tetragonal Al2LaMg (P4/mmm) was studied in optPBE-vdW, where its frequency of the lowest Γ-point optical mode (negative values denote imaginary frequencies) equals 83.60 cm⁻¹.
Mg3PCl3 (Pm-3m) was studied in HSE06, where its calculated minimum direct band gap equals 3.328 eV.
CaZrH6 (Fm-3m) was studied in TASK, where its calculated minimum direct band gap equals 3.857 eV.
Within GAM, monoclinic SbAlB2P4 (Pm) is found to have a density of states N(E) averaged over approximately EF ± 0.2 eV of 0.154 states/eV per atom.
Within SevenNet-l3i5 (machine-learned potential), tetragonal Ga2ZnZr (P4/mmm) is found to have a frequency of the lowest Γ-point optical mode (negative values denote imaginary frequencies) of 97.63 cm⁻¹.
Within r2SCAN+rVV10, rhombohedral Sc2PbGeO6 (R3) is found to have an E_form of -2.68 eV atom⁻¹.
monoclinic Ga2HgS2Se2 (C2) (at 2 GPa) was studied in r2SCAN (remark: doubtful: two programs disagree under PBEsol), where its shortest center-to-vertex distance in the Ga coordination polyhedron equals 2.276 Å.
Within PBEsol, Ti2AlSiGe (Imm2) is found to have a volume of 15.2 Å³ per atom.
hexagonal Ga2Ni4TiY (P-6m2) was studied in SevenNet-l3i5 (machine-learned potential), where its arithmetic mean of the Voigt and Reuss shear moduli equals 34.61 GPa, its isotropic Young's modulus in the Voigt–Reuss–Hill (VRH) scheme equals 95.56 GPa, its stiffness matrix element C11 equals 198.9 GPa, its stiffness matrix element C12 equals 121.8 GPa, its stiffness matrix element C13 equals 101.2 GPa and its stiffness matrix element C33 equals 165.7 GPa.
rhombohedral Ti2BTe (R-3m) (on the lattice of Hf2BTe) was studied in r2SCAN, where its resistivity–mean free path product in the basal plane equals 10.94 10⁻¹⁶ Ω m² and its out-of-plane (c-axis) ρλ product equals 71.78 10⁻¹⁶ Ω m².
As measured, SrP2O6 (P21/c) has a volume of 13.76 Å³/atom (diffraction). trigonal SrP2O6 (strontium metaphosphate) (P-31m) was studied in r2SCAN+D4, where its volume equals 10.8 Å³ per atom.
Within LDA, Cs3RbSb2F10 (Amm2) is found to have an E_form of -2.75 eV atom⁻¹.